First-principles data

| Compound | Space group | Theory | Theoretical band gap [eV] | lab value |
|---|---|---|---|---|
| Ba3BiFeTi3O12 | R3m | r2SCAN+U | 2.68 | - |
| tetragonal lanthanum oxytelluride | I4/mmm, #139 | r2SCANh | 2.96 | - |
| orthorhombic ThSnNSeI | Pmmn, #59 | HSE06 | 1.32 | - |
| CoIrSb6 | C2/m | HSE06 | 0.46 | - |
| 4H-germanium | P6_3/mmc, #194 | HSE06 | 0.55 | - |
| trigonal Sn3AsTe2 | P-3m1, #164 | PBEsol | 0.00 | - |
| Cs4AgCdSnSb | Cm | r2SCAN+rVV10 | 0.66 | - |
| orthorhombic Ba2Sn | Pnma, #62 | HSE06 | 0.37 | - |
| monoclinic thallium antimony sulfide | P2_1/c, #14 | r2SCAN+rVV10 | 1.09 | TlSbS2 (P-1): band gap 1.42 eV (thermal gap, conductivity vs temperature) |
| CsInWO4BrCl | Cmce | HSE06 | 4.83 | - |
| trigonal Mg4InGa3Sb4Se4 | P3m1, #156 | HSE06 | 0.50 | - |
| monoclinic yttrium oxyfluoride | P2_1/m, #11 | evGW0 | 7.76 | YOF (R-3m): band gap 7.2 eV (powder) |